1T-HfS2 (P-3m1), +2.25% shear strain between [1-100] and [11-20] | DFT (LDA) (remark: without LO-TO splitting) | highest Γ-point phonon frequency 336 cm^-1; vs experimental value: unstrained HfS2 (1T, P-3m1): highest zone-centre phonon = 340.2 cm⁻¹ (300 K, Raman scattering)
Cs₂LiInCl₆ (P4/mmm), -0.8% equibiaxial strain in (001) | DFT-PBEsol | a-axis length 5.099 Å | lattice parameter c 10.63 Å | D_calc 3.606 g/cm³ | average nearest-neighbor distance 2.681 Å | minimum first-shell coordination distance d_min of In 2.412 Å | longest In bond length in the first coordination shell 2.550 Å
RbLaS₂ (R3̄m), +2.4% equibiaxial strain in (101̄0) | DFT-r2SCAN | atomic volume 31.9 Å³/atom; vs experimental value: unstrained RbLaS2 (R-3m): volume = 30.54 Å³/atom (293 K, diffraction)
TaNb₃N₄ (Pmm2), -1.5% equibiaxial strain in (001), other strain components zero | DFT-PBEsol | mean density of states in a window of roughly ±0.2 eV centred on E_F 0.189 states/eV per atom | ΔE vs. the undeformed cell 12.97 meV/atom | mean in-plane normal stress in the tension-positive convention -13.50 GPa
sodium chloride, external pressure of 1 GPa | DFT-r2SCAN | a-axis length 5.525 Å | D_calc 2.302 g/cm³ | average nearest-neighbor distance 2.762 Å | minimum first-shell coordination distance d_min of Na 2.762 Å | longest Na bond length in the first coordination shell 2.762 Å | volume change -3.245 %; vs experimental value: NaCl (face-centred cubic, Fm-3m) at ambient pressure: density = 2.16 g/cm³; NaCl (rocksalt (B1), Fm-3m) at ambient pressure: a = 5.6 Å (possibly corrected for zero-point motion)
YSi₃ (Pm3̄m), external pressure of 10 GPa | PET-OMAD-S (machine-learned potential) (remark: without LO-TO splitting) | highest Γ-point phonon frequency 342 cm^-1
rock-salt indium nitride (Fm3̄m) | WC | G_H 104.4 GPa | E_VRH 259.9 GPa | elastic modulus C11 273.4 GPa | elastic modulus C12 117.8 GPa | elastic modulus C44 127.2 GPa
ZrTi₂VSi₄ (Pmmm), external pressure of 5 GPa | DFT-PBEsol | a-axis length 3.550 Å | b-axis length 4.227 Å | lattice parameter c 7.547 Å | D_calc 5.135 g/cm³ | average nearest-neighbor distance 2.556 Å | minimum first-shell coordination distance d_min of Ti 2.512 Å
HfSnO₄ (I4₁md) | DFT-HSE06 | calculated bandgap energy 3.73 eV
SrCaRu₂O₆ (Imm2) | SevenNet-l3i5 (machine-learned potential) (remark: without LO-TO splitting) | highest Γ-point phonon frequency 560 cm^-1
MgTe (P63mc), +2% uniaxial strain along [11-20] | PET-OMat-S (machine-learned potential) | ΔE vs. the undeformed cell 1.225 meV/atom | uniaxial stress σ (positive in tension) 0.601 GPa
SnWO₅ (Pm) | DFT-PBEsol | ⟨d⟩ from the W site to its 6 NNs 1.911 Å